Formula & Space group & Case & experiment & Functional & Remark & Result \\
\hline
trigonal Zr$_{4}$V$_{2}$CN$_{5}$ & P3m1 & - & - & SCAN & doubtful: it includes the strain energy of another functional's geometry & ΔH$_{f}$ -1.37 eV/atom \\
monoclinic ordered AgAlS$_{0.5}$Te$_{0.5}$Se & C2 & - & - & HSE06 & - & calculated density 4.822 g/cc; mean nearest-neighbour (NN) spacing 2.422 Å; cell length a 12.43 Å; lattice parameter b 6.017 Å; cell parameter along the c axis 6.073 Å; conventional unit cell angle β 117.0 deg \\
cubic Cu$_{2}$P & Fm$\bar{3}$m & - & - & r²SCAN & - & mean atomic volume 13.5 Å3/atom \\
SbGaF6 & R-3 & on the lattice of SbAlF6 & - & r²SCAN & - & lowest Γ-point phonon frequency excluding acoustic modes (imaginary reported as negative) 107.9 1/cm \\
tetragonal Ba$_{2}$Y$_{2}$LiAg$_{3}$ & I4mm & - & - & SCAN+rVV10 & doubtful: the cell isn't fully relaxed & theoretical E$_{g}$ 0.00 eV \\
trigonal ordered CdS$_{0.25}$Te$_{0.75}$ & P3m1 & - & - & r²SCAN & - & lowest Γ-point phonon frequency excluding acoustic modes (imaginary reported as negative) 23.86 1/cm \\
rhombohedral La$_{2}$NiSi & R3m & - & - & r²SCAN & doubtful: two programs disagree under PBEsol & cell parameter along the c axis 17.74 Å \\
monoclinic Ca$_{4}$SeSF$_{4}$ & C2/m & - & - & PBEsol & - & total (electronic + ionic) dielectric constant 9.8 \\
orthorhombic Ti$_{6}$Nb$_{2}$VZn$_{3}$ & Cmmm & (001)-plane biaxial strain: +2.4% & - & r²SCAN & - & d$_{max}$ from V to its first coordination shell 3.279 Å; ε$_{⊥}$ (normal to the (001) plane) -3.085 % \\
rhombohedral NbS$_{2}$ (niobium disulphide) & R$\bar{3}$m & at a pressure of 0.5 GPa & NbS2 (phase not stated) at ambient pressure: band gap = 0 eV (a metal, no gap) & HSE06+D3(BJ) & - & theoretical E$_{g}$ 0.00 eV \\
rosiaite-type calcium metaantimonate & - & (0001)-plane biaxial strain: -1.5% & unstrained CaSb2O6 (P-31m): volume = 13.27 Å³/atom (294 K, diffraction) & PBEsol & - & mean atomic volume 13.3 Å3/atom \\
monoclinic In$_{3}$Ga$_{4}$NAs$_{6}$ & Cm & - & - & PBEsol & - & lowest Γ-point phonon frequency excluding acoustic modes (imaginary reported as negative) 44.18 1/cm \\
rhombohedral BaPdZn$_{2}$ & R$\bar{3}$m & (0001)-plane biaxial strain: +2.4% & - & r²SCAN & - & lowest Γ-point phonon frequency excluding acoustic modes (imaginary reported as negative) 48.55 1/cm \\
rhombohedral CaCd$_{2}$ZnTe$_{4}$ & R3m & - & - & r²SCAN & - & conduction-band effective mass 0.13 m0 \\
tetragonal ZnAc$_{2}$O$_{4}$ & I4/mmm & - & - & r²SCAN & without LO-TO splitting & highest phonon wavenumber at q = 0 (without LO–TO splitting) 603 1/cm \\
monoclinic Au$_{2}$AsPO$_{8}$ & C2 & ε_[010] = +2.4%, uniaxial & - & r²SCAN & doubtful: two programs disagree under PBEsol & cell length a 7.811 Å; lattice parameter b 5.925 Å; mean nearest-neighbour (NN) spacing 1.682 Å; smallest first-neighbour distance of arsenic 1.696 Å; d$_{max}$ from As to its first coordination shell 1.701 Å \\
tetragonal SrZn$_{2}$AgGa & I4mm & - & - & PET-MAD-S 1.6 (machine-learned potential) & - & lowest Γ-point phonon frequency excluding acoustic modes (imaginary reported as negative) 52.98 1/cm \\
orthorhombic KIn$_{3}$Br$_{4}$ & Cmmm & - & - & MACE-MPA-0 (machine-learned potential) & - & mean atomic volume 38.2 Å3/atom \\
trigonal Y$_{3}$ScC$_{2}$S$_{2}$ & P3m1 & - & - & PBEsol & - & DOS near E$_{F}$ (about ±0.2 eV) 0.064 states/eV per atom; Hill-averaged shear modulus G$_{H}$ 79.15 GPa; modulus of elasticity (Hill average) 193.7 GPa; C11 216.2 GPa; C12 68.56 GPa; C13 59.11 GPa \\
trigonal ScCo$_{2}$ZnGe$_{2}$ & P$\bar{3}$m1 & - & - & MACE-MPA-0 (machine-learned potential) & - & ΔH$_{f}$ -0.41 eV/atom \\
trigonal Sc$_{3}$Sb$_{2}$Te & P$\bar{3}$m1 & - & - & HSE12 & - & DOS near E$_{F}$ (about ±0.2 eV) 0.292 states/eV per atom \\
tetragonal CuIn$_{2}$AsTe$_{2}$ & I$\bar{4}$m2 & - & - & PET-OMAD-S (machine-learned potential) & without LO-TO splitting & highest phonon wavenumber at q = 0 (without LO–TO splitting) 206 1/cm \\
rhombohedral Ca$_{2}$Co$_{3}$Au & R$\bar{3}$m & (10$\bar{1}$0)-plane biaxial strain: -1% & - & HSE06 & - & mean atomic volume 18.3 Å3/atom \\
Ca6Se5 & C2/m & - & - & HSE06 & - & mean atomic volume 28.1 Å3/atom \\